First-principles data

## CoIrSb₂Te₂ (P2₁, monoclinic)
r2SCAN results
remark: doubtful
hole mass (harmonic mean over directions): 0.281 m_e

## ScSbSe (P4/nmm)
r2SCAN results
remark: without LO-TO splitting
highest zone-center phonon: 240 cm⁻¹

## ScZrCu₂Ga₂ (P6̄m2, hexagonal), lattice parameters set to YZrCu₂Ga₂ values
PBEsol results
resistivity from phonons at 300 K (in the basal plane): 98.39 μΩ cm
resistivity from phonons at 300 K (along c): 120.8 μΩ cm
electron-phonon coupling constant λ: 0.871
electrons' mean free path at 300 K: 2.140 nm

## TiSi₃O₈ (C2/m, monoclinic)
HSE06 results
calculated smallest direct gap: 3.564 eV

## SrTi₂Pt₂ (I4/mmm, tetragonal)
r2SCAN results
density of states within about 0.2 eV of the Fermi level: 0.639 states/eV per atom
Drude plasma energy (mean over directions): 3.333 eV
Drude plasma energy (in the basal plane): 3.594 eV
Drude plasma energy (along c): 2.737 eV
resistivity times mean free path, ρλ (mean over directions): 17.12 10⁻¹⁶ Ω m²
resistivity times mean free path, ρλ (in the basal plane): 15.31 10⁻¹⁶ Ω m²

## BaBiO₂Cl (I4mm, tetragonal)
evGW0@r2SCAN results
calculated band gap: 2.88 eV
experimental value: BaBiO2Cl (Cmcm): band gap 3.71 eV (powder, UV-vis diffuse reflectance)

## Cu₂NiPbO₄ (P2/m, monoclinic)
HSE06 results
remark: not the ground state
magnetic moment: 0.25 μB per atom

## PbSi₃CGe₃ (Amm2, orthorhombic), (010) in-plane biaxial strain of +1.5%
LDA results
volume: 18.9 Å³ per atom

## ordered SrCaSi₀.₅Ge₀.₅O₄ (C2, monoclinic)
vdW-DF-cx results
remark: doubtful: it includes the strain energy of another functional's geometry
formation energy: -2.94 eV per atom

## BaZnSi (P6̄m2, hexagonal)
r2SCAN results
volume: 26.7 Å³ per atom
experimental value: BaZnSi (P63/mmc): volume 26.90 Å³/atom (diffraction)

## Sr2CaRuO6 (I4/m)
SevenNet-0 (machine-learned potential) results
formation energy: -2.21 eV per atom

## ordered Hf₀.₅Ti₀.₅Se₂ (P2/m, monoclinic), (100) in-plane biaxial strain of -2%
r2SCAN+D3(BJ) results
lowest optical phonon at the zone centre (negative if imaginary): -54.08 cm⁻¹

## Y₆Co₄NiPd (I4/mmm, tetragonal)
PBEsol+SOC results
remark: doubtful: it includes the strain energy of another functional's geometry
energy of mixing from Y3Co2Ni and Y3Co2Pd in the P4/mmm structure: 4.790 meV/atom

## Mg₂TaPt₃ (P4/mmm, tetragonal)
MACE-MPA-0 (machine-learned potential) results
shear modulus (Hill average): 71.49 GPa
Young's modulus (Hill average): 185.1 GPa
elastic constant C11: 247.6 GPa
elastic constant C12: 88.79 GPa
elastic constant C13: 118.0 GPa
elastic constant C33: 209.2 GPa

## ordered Sn₀.₈Ge₀.₂S₀.₈Se₁.₂ (P3m1, trigonal)
r2SCAN+D3(BJ) results
lattice constant a: 3.715 Å
lattice constant c: 30.45 Å
density: 5.245 g/cm³
mean distance to the nearest neighbour: 2.615 Å

## B₅PAsSb₃ (R3m, rhombohedral), (101̄0) in-plane biaxial strain of -0.75%
HSE06 results
calculated smallest direct gap: 1.748 eV
energy relative to the unstrained cell: 1.748 meV/atom
mean in-plane stress, positive in tension: -2.405 GPa